Formula  Space group  System  Functional  Remark  Result  measured
ReOs3Ir3  P63/m  -  r2SCAN  -  magnetic moment 0.00 μB per atom  -
Ca2P2Se6  R-3  -  HSE06  -  calculated band gap 3.42 eV  -
tetragonal AcNi2B2C(112)  I4/mmm, tetragonal  spin-unpolarized  r2SCAN  -  surface energy 1.04 J/m²  -
Ti7Pt8AlSi8  F-43m  -  r2SCAN  -  shear modulus 61 GPa; Young's modulus 165 GPa  -
monoclinic KPb2BiSe2S2  C2/m, monoclinic  neutral Pb vacancy (VPb), Pb-rich regime  r²SCAN+rVV10  -  formation energy 2.85 eV  -
orthorhombic TiTa3Si2  F222, orthorhombic  -  r2SCAN  -  density 11.27 g/cm³; energy above competing phases 10 meV/atom; cohesive energy 6.96 eV/atom; states at Fermi level 0.65 per eV per atom  -
hexagonal In2Ta3S6  P-62m, hexagonal  -  r²SCAN+rVV10  -  magnetic moment 0.00 μB per atom  -
YScGa3  Cmcm  -  r2SCAN  -  bulk modulus 82 GPa  -
triclinic Ag15CuTa15NbO48  P1, triclinic  -  r2SCAN  -  holes' least distance to the next band, among the states near their edge 0.47 eV; distance from the holes' edge to the other spin's 0.00 eV  -
MgNi8Pt19Ag8  P-3m1  (0001) surface, slab: large  RPBE  -  adsorption energy of O by RPBE 2.39 eV; adsorption energy of OOH by RPBE 4.33 eV; adsorption energy of O less that of OOH by RPBE -1.94 eV  -
rhombohedral Re6GaAs13  R3m, rhombohedral  -  r2SCAN  -  formation energy -0.15 eV per atom  -
Li3Bi3Te2O12  Ia-3d  ion: O, by: vacancy, directions: 1  a learned potential (on structures that it relaxed and DFT didn't)  -  migration barrier for O by vacancies along the easiest path, by a learned potential 1.34 eV  -
hexagonal Ti2Ta2C2Sb  P63/mmc, hexagonal  -  r2SCAN  -  shear modulus 93 GPa; Young's modulus 240 GPa  -
monoclinic ZrNb2O7  C2/c, monoclinic  -  r2SCAN  -  volume 12.4 Å³ per atom  -
trigonal BiInSe3  P321, trigonal  -  r²SCAN+rVV10  -  magnetic moment 0.00 μB per atom  -
tetragonal Ba5O4  I4/m, tetragonal  -  HSE06  -  calculated band gap 0.00 eV  -
enargite-type copper thiophosphate  -  -  r²SCAN+rVV10  -  volume 16.9 Å³ per atom  volume = 17.52 Å³/atom (diffraction)
tetragonal NaGaSe2  I4/mcm, tetragonal  -  HSE06  -  calculated least direct gap 2.79 eV; calculated band gap with spin-orbit coupling 2.61 eV  -
triclinic MgGaAlSi10O24  P1, triclinic  -  PBEsol  -  magnetic moment 0.00 μB per atom  -
SrNb3O6  P63/mcm  -  r2SCAN  -  magnetic moment 0.00 μB per atom  -
tetragonal LiBeVO4  I-4, tetragonal  -  r²SCAN, harmonic  -  lowest optical phonon at Γ (negative if imaginary) by r2SCAN 228 cm⁻¹; highest phonon at Γ without the LO shift by r2SCAN 890 cm⁻¹; lowest phonon among the waves that double the cell (negative if imaginary) by r2SCAN 83 cm⁻¹; most imaginary phonon (negative, or 0 if there is none) by r2SCAN 0 cm⁻¹; top of the phonon spectrum by r2SCAN 985 cm⁻¹; mean phonon frequency by r2SCAN 470 cm⁻¹  -
monoclinic Na3TlF6  P21/c, monoclinic  -  r²SCAN+rVV10  -  density-of-states mass of the electrons 0.78 mₑ; density-of-states mass of the holes 30.14 mₑ; electrons' least distance to the next band, among the states near their edge 0.92 eV; electron mass in the lightest direction 0.79 mₑ; electron mass in the heaviest direction 0.82 mₑ; distance from the electrons' edge to the other spin's 0.00 eV  -
cubic Tl4Cu3CdF12  Im-3, cubic  -  r2SCAN  -  shear modulus 26 GPa; Young's modulus 68 GPa  -
SmPaO4  R-3m  -  HSE06  4f levels left out  calculated band gap 5.02 eV  -